InBNP (P3m1) by r2SCAN+D3(BJ)-ATM (remark: without LO-TO splitting) => top zone-centre optical mode 922 cm-1
trigonal Cd3Zn3S5Se (P3m1) by Stillinger-Weber (force field) (remark: without LO-TO splitting) => top zone-centre optical mode 447 cm-1
GeSe, sheet, -1.5% biaxial strain in its plane by PBEsol (remark: without LO-TO splitting) => top zone-centre optical mode 232 cm-1
hexagonal ordered Sn0.5Ge0.5 (P63/mmc) by PET-OMAD-S (machine-learned potential) (remark: without LO-TO splitting) => top zone-centre optical mode 140 cm-1
tetragonal NiCu4Zn5 (P4/mmm) by PET-OMat-S (machine-learned potential) (remark: without LO-TO splitting) => top zone-centre optical mode 235 cm-1
4H-zinc monosulfide (P63mc), -2.25% biaxial strain in the (0001) plane, other dimensions held by PBE+D3(BJ) (remark: without LO-TO splitting) => top zone-centre optical mode 371 cm-1; vs expt.: unstrained ZnS (F-43m): highest zone-centre phonon = 278 cm⁻¹ (at 16 K, by Raman scattering)
tetragonal Sr2FeVO6 (P4/mmm) by PET-OMat-S (machine-learned potential) (remark: without LO-TO splitting) => top zone-centre optical mode 628 cm-1
rock-salt lead monosulfide by PBEsol (remark: without LO-TO splitting) => top zone-centre optical mode 71 cm-1; vs expt.: highest zone-centre phonon = 65.04 cm⁻¹ (300 K, zone-centre TO phonon)
monoclinic Sc5In2N7 (C2/m) by SevenNet-0 (machine-learned potential) (remark: without LO-TO splitting) => top zone-centre optical mode 586 cm-1
orthorhombic ordered Sn0.25Si0.75C (Amm2) by SevenNet-l3i5 (machine-learned potential) (remark: without LO-TO splitting) => top zone-centre optical mode 806 cm-1
rhombohedral TiSn3S8 (R-3m) by MACE-MPA-0 (machine-learned potential) (remark: without LO-TO splitting) => top zone-centre optical mode 320 cm-1
rhombohedral silver indium disulfide (AgInS2) (R-3m), on the lattice of AgBiS2 by PBE+D3(BJ) (remark: without LO-TO splitting) => top zone-centre optical mode 219 cm-1
Ga3AlP4 (P3m1), +2% uniaxial strain along [0001] by PBEsol (remark: without LO-TO splitting) => top zone-centre optical mode 431 cm-1
rhombohedral ordered Ga0.5Al0.5Sb (R3m), +1% biaxial strain in the (0001) plane by PET-MAD-S 1.6 (machine-learned potential) (remark: without LO-TO splitting) => top zone-centre optical mode 316 cm-1
rutile (titanium(IV) oxide), +0.75% biaxial strain in the (001) plane by PBE (remark: without LO-TO splitting) => top zone-centre optical mode 756 cm-1; vs expt.: unstrained TiO2 (rutile, P42/mnm): highest zone-centre phonon = 826 cm⁻¹ (Raman-active B2g mode)
K5RbS6 (Amm2), -1.5% biaxial strain in the (100) plane by PBE (remark: without LO-TO splitting) => top zone-centre optical mode 465 cm-1
hexagonal-diamond germanium (P63/mmc) by PBEsol (remark: without LO-TO splitting) => top zone-centre optical mode 299 cm-1; vs expt.: highest zone-centre phonon = 299 cm⁻¹ (4-layer polytype, powder, Raman)
rutile hafnium(IV) oxide (P42/mnm), +3% biaxial strain in the (001) plane by LDA (remark: without LO-TO splitting) => top zone-centre optical mode 760 cm-1; vs expt.: unstrained HfO2 (P21/c): highest zone-centre phonon = 773 cm⁻¹ (Raman scattering)
Mo4BCP2 (P-3m1) by SevenNet-0 (machine-learned potential) (remark: without LO-TO splitting) => top zone-centre optical mode 584 cm-1
tetragonal NbBi (I41md), -0.8% biaxial strain in the (001) plane by LDA (remark: without LO-TO splitting) => top zone-centre optical mode 217 cm-1
Mn2AuZn (P4/mmm) by PBE (remark: not the ground state; without LO-TO splitting) => top zone-centre optical mode 213 cm-1
hexagonal silver monochloride (AgCl) (P63mc) by GFN1-xTB (tight binding) (remark: without LO-TO splitting) => top zone-centre optical mode 225 cm-1; vs expt.: AgCl (Fm-3m): highest zone-centre phonon = 119 cm⁻¹ (25 K, far-infrared reflection)
orthorhombic ordered Ta0.5Nb0.5O2 (Cmmm) by SevenNet-0 (machine-learned potential) (remark: without LO-TO splitting) => top zone-centre optical mode 601 cm-1
hexagonal Au6CSi2 (P-62m) by PET-OMat-S (machine-learned potential) (remark: without LO-TO splitting) => top zone-centre optical mode 357 cm-1
3R-calcium disilicide (R-3m), +2.4% biaxial strain in the (0001) plane, other dimensions held by PBEsol (remark: without LO-TO splitting) => top zone-centre optical mode 391 cm-1; vs expt.: unstrained CaSi2 (layered Zintl phase, R-3m): highest zone-centre phonon = 415 cm⁻¹ (powder, Raman spectroscopy)
hexagonal zirconium(IV) carbide (ZrC) (P63/mmc), at 10 GPa by PET-OMat-S (machine-learned potential) (remark: without LO-TO splitting) => top zone-centre optical mode 625 cm-1
hexagonal LiBaAs (P-6m2), +2.4% biaxial strain in the (0001) plane by r2SCAN (remark: doubtful; without LO-TO splitting) => top zone-centre optical mode 404 cm-1
D022 niobium trialuminide, +1.5% biaxial strain in the (001) plane by MACE-MPA-0 (machine-learned potential) (remark: without LO-TO splitting) => top zone-centre optical mode 334 cm-1
orthorhombic Ni2CuSn (Amm2) by PBE (remark: without LO-TO splitting) => top zone-centre optical mode 240 cm-1
trigonal ordered Sn0.625Si0.375 (P3m1) by GFN1-xTB (tight binding) (remark: without LO-TO splitting) => top zone-centre optical mode 434 cm-1
rhombohedral ordered Sr0.5Ca0.5F2 (R-3m), +3% biaxial strain in the (0001) plane by PET-OMAD-S (machine-learned potential) (remark: without LO-TO splitting) => top zone-centre optical mode 322 cm-1
Zn2PBr (P-6m2) by PBEsol (remark: without LO-TO splitting) => top zone-centre optical mode 193 cm-1